First-principles data

According to DFT-PBEsol, hexagonal Hf3N8Si3 (space group #174) has a volume of 13 A^3/atom.

At the rSCAN level, D022 Al3Nb (space group #139) shows a volume of 16 A^3/atom.

At the PET-MAD-S 1.6 (machine-learned potential) level, monoclinic AlAs2CuP2 (space group #5) (-1% isotropic strain within the (001) plane) shows a volume of 19 A^3/atom.

As measured, unstrained AsCu3S4 (Pmn21) has a volume of 18.27 Å³/atom (diffraction). At the PBEsol+D3(BJ) level, orthorhombic AsCu3S4 (space group #31) (-0.8% isotropic strain within the (001) plane) shows a volume of 17 A^3/atom.

According to DFT-PBEsol, rhombohedral Hf2N4TiZr (space group #160) (+1.5% strain applied along the [11-20] axis) has a volume of 11 A^3/atom.

At the DFT-PBEsol level, tetragonal As2Cd (space group #98) shows a volume of 25 A^3/atom.

According to DFT-PBEsol, YSc2In3N6 (space group Imm2) has a volume of 12 A^3/atom.

At the optB88-vdW level, monoclinic CN2Zr3 (space group #12) (C2/m-type order, 50% pairs of dissimilar atoms) shows a volume of 13 A^3/atom.

According to DFT-PBE, rhombohedral Cl2InLi (space group #166) (at p = 9 GPa) has a volume of 19 A^3/atom.

When Cu2InLa2 (P4/mbm) is measured, the volume is 24.39 Å³/atom (diffraction). According to PBE+D3, tetragonal Cu2InLa2 (space group #127) has a volume of 24 A^3/atom.

At the PET-MAD-S 1.6 (machine-learned potential) level, tetragonal AsBa4BiO12Sb2 (space group #139) (-1% strain applied along the [001] axis) shows a volume of 15 A^3/atom.

According to rVV10, hexagonal ordered W0.75Mo0.25S2 (space group #187) has a volume of 19 A^3/atom.

According to DFT-r2SCAN, tetragonal BaO2SSn (space group #123) (at p = 5 GPa) has a volume of 17 A^3/atom.

According to rigid-ion Morse (force field), spinel GeNi2O4 (+0.75% isotropic strain within the (001) plane) has a volume of 10 A^3/atom.

According to rigid-ion Morse (force field), MgZnO2 (space group R-3m) (-0.5% biaxial strain in the (0001) plane) has a volume of 9 A^3/atom.

At the DFT-PBE level, rhombohedral ordered ZnSe0.5Te0.5 (space group #160) shows a volume of 26 A^3/atom.